Q: What does PBEsol give for SnIn2GeP4 in Fmm2?
A: The atomic volume is 23.4 Å³/atom.

Task: estimate the r²SCAN result for PtPd2Al in Fmmm.
Answer: atomic volume 14.7 Å³/atom

Q: What does r²SCAN+D3(BJ) give for Ca3CuN2O in P4/mmm?
A: The atomic volume is 14.6 Å³/atom.

Task: estimate the r²SCAN result for Fe13Ge3 in Pm-3m (+0.75% biaxial strain in the (001) plane) (remark: doubtful).
Answer: atomic volume 12.0 Å³/atom

Q: What does PET-OMat-S+D3(BJ) (machine-learned potential) give for neptunium(III) iodide (NpI3) in P6_3/m (remark: not the ground state)?
A: The atomic volume is 36.1 Å³/atom.

Task: estimate the r²SCAN result for Ag2CdGeSSe3 in Cm.
Answer: atomic volume 25.5 Å³/atom

Q: What does rVV10 give for NbWMoSe6 in Cm (at p = 1 GPa)?
A: The atomic volume is 21.2 Å³/atom.

Task: estimate the SevenNet-0 (machine-learned potential) result for TaMoSi2C4 in P3m1 (at p = 6 GPa).
Answer: atomic volume 11.6 Å³/atom

Task: estimate the PET-MAD-S 1.6 (machine-learned potential) result for Sc2Hg3Sb4 in P-43m (ε_[110] = +3.6%, uniaxial).
Answer: atomic volume 32.6 Å³/atom

Q: What does EAM (force field) give for WAu5 in P-62m?
A: The atomic volume is 17.4 Å³/atom.

Task: estimate the r²SCAN result for MnCo4Te6 in R-3 ((0001) in-plane biaxial strain of -1%) (remark: not the ground state; doubtful).
Answer: atomic volume 20.5 Å³/atom

Q: What does SevenNet-l3i5 (machine-learned potential) give for LaFeO3 in Imma (-0.8% biaxial strain in the (001) plane)?
A: The atomic volume is 12.4 Å³/atom.
In experiments on unstrained LaFeO3 (Pnma), the volume is 12.14 Å³/atom (275 K, diffraction).

Q: What does PBEsol+D3(BJ) give for elemental iodine (I) in I4/mmm (at p = 2 GPa)?
A: The atomic volume is 31.9 Å³/atom.
As measured, I (Cmce) at ambient pressure has a volume of 42.63 Å³/atom (diffraction).

Task: estimate the PET-OMAD-S (machine-learned potential) result for scandium sesquitelluride (Sc2Te3) in Fddd.
Answer: atomic volume 28.5 Å³/atom
When it is measured, the volume is 29.41 Å³/atom (298 K, diffraction).

Q: What does r²SCAN give for HfZrTi2Ni4Si4 in Cm (+2.4% uniaxial strain along [100])?
A: The atomic volume is 14.5 Å³/atom.

Q: What does PBEsol give for stannite Cu2ZnGeTe4 ((110) in-plane biaxial strain of +1%)?
A: The atomic volume is 27.0 Å³/atom.

Q: What does rVV10 give for RhPdIn2 in Pm-3m?
A: The atomic volume is 17.8 Å³/atom.

Q: What does MACE-MPA-0 (machine-learned potential) give for PuIr2Si2 in P4/nmm (ε_[110] = +2.25%, uniaxial) (remark: not the ground state)?
A: The atomic volume is 17.2 Å³/atom.

Q: What does r²SCAN give for PdRh3Ni4As2P2 in Fmm2?
A: The atomic volume is 12.7 Å³/atom.

Q: What does PBEsol give for Hf2In2C in R-3m?
A: The atomic volume is 19.0 Å³/atom.

Task: estimate the vdW-DF2 result for Co6HfGe4 in P-6m2.
Answer: atomic volume 13.9 Å³/atom

Q: What does HSE06 give for Hf3Co6B3Si2Ge in Fmm2?
A: The atomic volume is 11.6 Å³/atom.

Task: estimate the optPBE-vdW result for Mg5Zn3 in Cmmm.
Answer: atomic volume 19.3 Å³/atom

Task: estimate the r²SCAN+D3(BJ) result for Sn5SSe8Te in P3m1.
Answer: atomic volume 26.5 Å³/atom

Q: What does r²SCAN give for Cu6MgGe in Cmmm (Cmmm site ordering)?
A: The atomic volume is 12.6 Å³/atom.

Task: estimate the r²SCAN result for CuNi5Sb2 in I4/mmm.
Answer: atomic volume 12.8 Å³/atom

Task: estimate the r²SCAN result for CdHg5Te6 in P3m1.
Answer: atomic volume 35.6 Å³/atom

Task: estimate the HSE06 result for HgZnSe2 in Cm (ε_[11-20] = +0.75%, uniaxial).
Answer: atomic volume 26.3 Å³/atom

Task: estimate the PBEsol result for V5NiGe4 in Pm.
Answer: atomic volume 14.8 Å³/atom

Q: What does vdW-DF2 give for RhPtAl2 in P4/mmm?
A: The atomic volume is 15.0 Å³/atom.

Task: estimate the LAK result for elemental ruthenium (Ru) (ε_[11-20] = +0.75%, uniaxial).
Answer: atomic volume 14.1 Å³/atom
Experimentally, unstrained Ru (P63/mmc) has a volume of 13.57 Å³/atom (diffraction).

Q: What does PET-MAD-S 1.6 (machine-learned potential) give for MgScNO in Pbcm?
A: The atomic volume is 12.3 Å³/atom.